Computed values

When a (102) slab of V3WRe5Al in I4/mmm is calculated with r2SCAN, the WF is 4.57 eV. When the (10-1) surface of AgCu2O4 in P21/c is calculated with r2SCAN, the WF is 5.96 eV. We ran r2SCAN on a (010) slab of YPt2Cu7Au3 in Imm2 and found that its surface energy σ is 1.34 J m⁻². When Pb2Sc5Ti2N6 in P63/mmc is calculated with r²SCAN+rVV10, the formation enthalpy is -1.75 eV atom⁻¹. When Ni2Pt in C2/m is calculated with r2SCAN, the maximum magnetic moment on an individual atom is 0.98 μB, the saturation magnetisation μ_0M_s is 0.61 T, the magnitude of the spin polarization at the Fermi level is 57 % and the energetic preference for ferromagnetism over the lowest-lying alternative ordering is 19.3 meV per magnetic atom. When a (101) slab of AgCuCdSiSe4 in I-4 is calculated with r2SCAN, the surface energy σ is 0.36 J m⁻². We ran r2SCAN on CuBO2 in I-42d and found that its crystallographic density Dx is 5.51 g/cm³, its ΔE vs. competing phases is 232 meV/atom and its atomization energy per atom is 5.54 eV atom⁻¹. We ran r2SCAN on Lu2Ni2Br in P63/mmc and found that its net magnetic moment μ is 0.00 Bohr magnetons per atom. When FeNi2 in Cmcm is calculated with r2SCAN, the crystallographic density Dx is 8.72 g/cm³, the ΔE vs. competing phases is 55 meV/atom, the atomization energy per atom is 4.72 eV atom⁻¹ and the N(EF) is 0.53 per eV per atom. As measured, FeNi2 (awaruite, Pm-3m) has a density of 8.1 g/cm³ (natural mineral, specific gravity, minor Co, S and SiO2). When Cs4SrHgF8 in P4/mbm is calculated with HSE06, the calculated energy gap is 4.04 eV. When CaTi4SiN3 in Cmcm is calculated with r2SCAN, the bulk modulus is 124 GPa. We ran r²SCAN+U on Ni5Nb3O12 in R3 and found that its bulk modulus is 191 GPa. We ran PBEsol on Co2Ga2SnGe in R3m and found that its formation enthalpy is -0.15 eV atom⁻¹. When In3AlS6 in R3 is calculated with DD-r²SCANH with spin-orbit coupling, the smallest vertical gap relative to the band gap Eg, both from DD-r2SCANH is 0.18 eV. We ran r2SCAN on PbZnO2 in P3121 and found that its bulk modulus is 73 GPa. When CeTh7O16 in C2/m is calculated with r2SCAN, the net magnetic moment μ is 0.00 Bohr magnetons per atom. We ran an estimate of Ce³⁺'s light (r²SCAN+U ΔSCF and a learned potential's force constants) on Ba2In2Si3O10S in Pca21 and found that its predicted Stokes shift ΔS of the Ce³⁺ activator is 0.20 eV and its estimated PL linewidth of each Ce(III) doublet component at T = 300 K is 182 meV. We ran RPBE on Cs11Sb3O13 in P1 (compare: mixture) and found that its GGA-RPBE atomic volume is 33.41 Å^3/atom and its RPBE formation energy is -1.350 eV atom⁻¹. We ran r²SCAN+rVV10 on ZrVReO8 in P21 and found that its calculated energy gap is 2.10 eV. We ran r²SCAN+rVV10 on AcSc14Te15 in P63/mcm and found that its crystallographic density Dx is 5.83 g/cm³, its ΔE vs. competing phases is 37 meV/atom, its atomization energy per atom is 4.67 eV atom⁻¹ and its N(EF) is 0.69 per eV per atom. When Ru8ZnGa23 in C2/m is calculated with r2SCAN, the mean atomic volume is 17.5 Å^3/atom. We ran r²SCAN+rVV10 on Mg8MoSn7Sb15I in P1 and found that its net magnetic moment μ is 0.00 Bohr magnetons per atom. We ran r2SCAN on a (0001) slab of AlV3O6 in R-3 (remark: may be polar) and found that its surface energy σ is 1.48 J m⁻². We ran r²SCAN+rVV10 on TlBO3 in Pnma and found that its formation enthalpy is -1.71 eV atom⁻¹.